Q: What does PBE+D3(BJ) give for tetragonal BiOI?
A: The K$_0$ is 35 GPa.

Task: estimate the DFT (PBEsol) result for a nanosheet of MoWS$_4$ (in-plane uniaxial ε = +3%, ⊥ shortest lattice translation).
Answer: elastic strain energy 10.20 meV per atom and uniaxial stress (tension positive) 3.851 N/m

Task: estimate the rSCAN result for ZrHfN$_2$ (space group P$\bar{6}$m2, #187) (-3% (0001) biaxial strain, out-of-plane dimension fixed).
Answer: average DOS within approximately ±0.2 eV of the Fermi level 0.259 states/eV per atom

Task: estimate the HSEsol result for Sn$_2$TiSiO$_8$ (space group P3m1, #156) (2 GPa).
Answer: theoretical energy band gap 5.00 eV

Q: What does DFT (PBE) give for simple cubic Sb?
A: The unit-cell parameter a is 3.107 Å, the ρ$_{calc}$ is 6.741 g cm⁻³, the average nearest-neighbor distance ⟨d$_{NN}$⟩ is 3.107 Å, the minimum distance from Sb to its nearest neighbors is 3.107 Å and the largest Sb–ligand distance in the first coordination shell is 3.107 Å.
Measurements on it find a = 3.16 Å (diffraction). Measurements on Sb (grey, R-3m) find a density of 6.69 g/cm³.

Task: estimate the PET-OMat-S (machine-learned potential) result for wurtzite CdSe (space group P63mc) (-2% uniaxial strain along [0001]).
Answer: elastic strain energy 2.115 meV per atom and longitudinal stress in uniaxial tension (+) or compression (−) -1.120 GPa

Task: estimate the DFT (PBEsol) result for Pt$_4$SiGe$_3$ (space group Pm, #6) (biaxially strained by +0.5% in the (010) plane).
Answer: unit-cell parameter a 5.737 Å, b 3.647 Å, cell parameter along the c axis 6.087 Å, ρ$_{calc}$ 13.38 g cm⁻³, average nearest-neighbor distance ⟨d$_{NN}$⟩ 2.468 Å and minimum distance from Si to its nearest neighbors 2.403 Å

Task: estimate the DFT (LDA) result for VMnNP (space group Cc, #9) (remark: doubtful: the average over energy may be far from the value at the Fermi level itself, and can even change the other way).
Answer: average DOS within approximately ±0.4 eV of the Fermi level 0.759 states/eV per atom

Q: What does DFT (PBEsol) give for Zr8C3N5 (space group Cm)?
A: The average volume per atom is 12.2 A^3/atom.

Q: What does DFT (PBEsol) give for AuNa (space group Fd$\bar{3}$m, #227)?
A: The heat of formation is -0.22 eV atom⁻¹.

Task: estimate the PW91 result for Zn$_5$CdS$_3$Se$_3$ (space group Cm, #8).
Answer: harmonic average of the effective mass of holes over crystal directions 0.379 m_e

Q: What does DFT (PBEsol) give for RbCsGe$_2$I$_6$ (space group P4/mmm, #123)?
A: The average volume per atom is 40.3 A^3/atom.

Q: What does SevenNet-0 (machine-learned potential) give for a nanosheet of HfS$_2$ (under an in-plane biaxial strain of +1.5%)?
A: The elastic strain energy is 4.451 meV per atom and the average in-plane stress (tensile positive) is 1.208 N/m.

Q: What does GW (G₀W₀@PBE) give for tetragonal SiS2 (space group I-42d)?
A: The theoretical minimum direct band gap is 4.219 eV.

Q: What does SCAN give for Sr2ZrHfO6 (space group Pmm2) (remark: doubtful)?
A: The harmonic average of the effective mass of holes over crystal directions is 1.382 m_e.

Task: estimate the PW91 result for hexagonal GaInO$_3$ (space group P6$_3$/mmc, #194).
Answer: theoretical minimum direct band gap 1.822 eV
Measurements on GaInO3 (β-Ga2O3 type, C2/m) find a band gap of 3.3 eV (approximate).